{"compound": "Ge2Bi2Te5", "space_group": "No. 8", "system": "-2% (010) biaxial strain", "method": "PBEsol", "volume per atom [Å^3/atom]": 30.1}
{"compound": "monoclinic barium bismuthate", "space_group": "No. 12", "expt.": "volume 16.35 Å³/atom (diffraction)", "method": "PBEsol", "volume per atom [Å^3/atom]": 16.4}
{"compound": "Zr5C2N3", "space_group": "No. 166", "method": "r2SCAN", "volume per atom [Å^3/atom]": 12.5}
{"compound": "MoRu2Ir2Al4", "space_group": "No. 156", "method": "r2SCAN", "volume per atom [Å^3/atom]": 16.8}
{"compound": "KLaTiNbO6", "space_group": "No. 216", "method": "PET-MAD-S 1.6 (machine-learned potential)", "volume per atom [Å^3/atom]": 12.5}
{"compound": "Ba2NF", "space_group": "P-3m1", "method": "PET-MAD-S 1.6 (machine-learned potential)", "volume per atom [Å^3/atom]": 22.4}
{"compound": "GeSb2Se2Te2", "space_group": "No. 119", "system": "1 GPa", "method": "LDA", "volume per atom [Å^3/atom]": 26.6}
{"compound": "BiTeCl (bismuth telluride chloride)", "space_group": "No. 186", "method": "r2SCAN+rVV10", "volume per atom [Å^3/atom]": 33.1}
{"compound": "WTaS4", "space_group": "No. 11", "system": "6 GPa", "method": "r2SCAN+rVV10", "volume per atom [Å^3/atom]": 17.5}
{"compound": "stannite Cu2HgSiTe4", "space_group": "I-42m", "method": "PBE", "volume per atom [Å^3/atom]": 28.8}
{"compound": "BiTaO4 (bismuth tantalate)", "space_group": "No. 65", "expt.": "BiTaO4 (Pnna): volume 13.72 Å³/atom (diffraction)", "method": "MACE-MPA-0 (machine-learned potential)", "volume per atom [Å^3/atom]": 14.6}
{"compound": "HfCuGe", "space_group": "No. 139", "method": "PET-MAD-S 1.6 (machine-learned potential)", "volume per atom [Å^3/atom]": 15.8}
{"compound": "Pb6SSe2Te3", "space_group": "No. 12", "method": "PBE", "volume per atom [Å^3/atom]": 32.0}
{"compound": "cubic caesium antimonide", "method": "r2SCAN", "volume per atom [Å^3/atom]": 49.2}
{"compound": "SnGe4Si", "space_group": "Imm2", "method": "GFN1-xTB (tight binding)", "volume per atom [Å^3/atom]": 25.2}
{"compound": "Ag5InSn2", "space_group": "No. 25", "method": "PBE", "volume per atom [Å^3/atom]": 20.6}
{"compound": "ordered Hf0.75Zr0.25C", "space_group": "No. 166", "system": "under uniaxial strain of -1.5% in the [0001] direction", "method": "PBE", "volume per atom [Å^3/atom]": 12.6}
{"compound": "In2AlAs3", "space_group": "No. 156", "method": "r2SCAN", "volume per atom [Å^3/atom]": 26.5}
{"compound": "Hg3P2 (mercury(II) phosphide)", "space_group": "No. 206", "method": "r2SCAN", "volume per atom [Å^3/atom]": 24.7}
{"compound": "Ba2CaWS6", "space_group": "No. 87", "system": "+1% (100) biaxial strain", "method": "CHGNet 0.3.0+D3(BJ) (machine-learned potential)", "volume per atom [Å^3/atom]": 24.5}
{"compound": "ordered AgGaTe0.5Se1.5", "space_group": "No. 42", "method": "MACE-MPA-0 (machine-learned potential)", "volume per atom [Å^3/atom]": 27.1}
{"compound": "TiTaN2", "space_group": "P4/mmm", "method": "PBE", "volume per atom [Å^3/atom]": 10.3}
{"compound": "AgIn", "space_group": "No. 123", "system": "+2% (110) biaxial strain", "method": "r2SCAN", "volume per atom [Å^3/atom]": 20.8}
{"compound": "Sn2Pb4C3Ge3", "space_group": "No. 156", "method": "LDA", "volume per atom [Å^3/atom]": 22.7}